Computed values

| Compound | Symmetry | Case | Theory | Remark | Result | lab value |
|---|---|---|---|---|---|---|
| Cu₄Zn₅ | #139 | pressurized to 8 GPa | DFT (PBEsol) | - | lowest zone-center optical phonon frequency (negative if imaginary) 116.1 1/cm | - |
| NiPd₄ | #139 | - | LDA (VWN) | - | density of electronic states g(E) within roughly 0.2 eV on either side of the Fermi level 1.780 states/eV per atom; spin polarization near the Fermi level -35.09 %; largest local spin magnetic moment μ_spin 0.852 μ_B | - |
| Cu3Au-type Mn₃Ge | - | biaxially strained by -1% in the (001) plane | hybrid DFT (HSE06) | doubtful; without LO-TO splitting | highest-frequency Γ mode without LO–TO splitting 229 1/cm | - |
| Al₂GaN₃ | #44 | - | DFT (r2SCAN) | - | volume per atom 10.7 Å^3/atom | - |
| Ti₅Sc | #189 | - | LAK | - | heat of formation 0.03 eV per atom | - |
| GeIBr₂ | #12 | pressurized to 8 GPa | optB88-vdW | - | calculated minimum direct energy gap 1.381 eV | - |
| TaAuAl | I4mm | - | DFT-LDA | - | density of electronic states g(E) within roughly 0.2 eV on either side of the Fermi level 0.545 states/eV per atom; mean Fermi velocity ⟨v_F⟩ 4.015 10⁵ m/s | - |
| beta-cristobalite SiO₂ | #122 | - | DFT (PBEsol) | doubtful | lowest zone-center optical phonon frequency (negative if imaginary) 125.5 1/cm; mean coefficient of linear thermal expansion at T = 300 K 11.47 ppm/°C; α_⊥c(300 K) 17.76 ppm/°C; c-axis coefficient of thermal expansion (CTE) at 300 K -1.107 ppm/°C | SiO2 (P3221): linear thermal expansion coefficient 7.5 10⁻⁶/K (along c, 298.15 K, fit to critically evaluated published measurements); SiO2 (amorphous, fused quartz fiber): linear thermal expansion coefficient 0.5 10⁻⁶/K; SiO2 (α quartz, P3121): linear thermal expansion coefficient 14.3 10⁻⁶/K (single crystal, in the basal plane) |
| ordered Sc₀.₅In₀.₅N | #160 | +1.5% axial strain along [0001] at fixed cross-section | vdW-DF-cx | - | calculated E_gap 1.26 eV | - |
| BiBaPO₆ | #149 | - | r²SCAN+D3(BJ)-ATM | without LO-TO splitting | highest-frequency Γ mode without LO–TO splitting 717 1/cm | - |
| ScRbO₂ | #129 | - | DFT (PBEsol) | - | static dielectric constant ε_0 8.9 | - |
| PbWO3 | Pm-3m | - | DFT (r2SCAN) | - | volume per atom 12.8 Å^3/atom | - |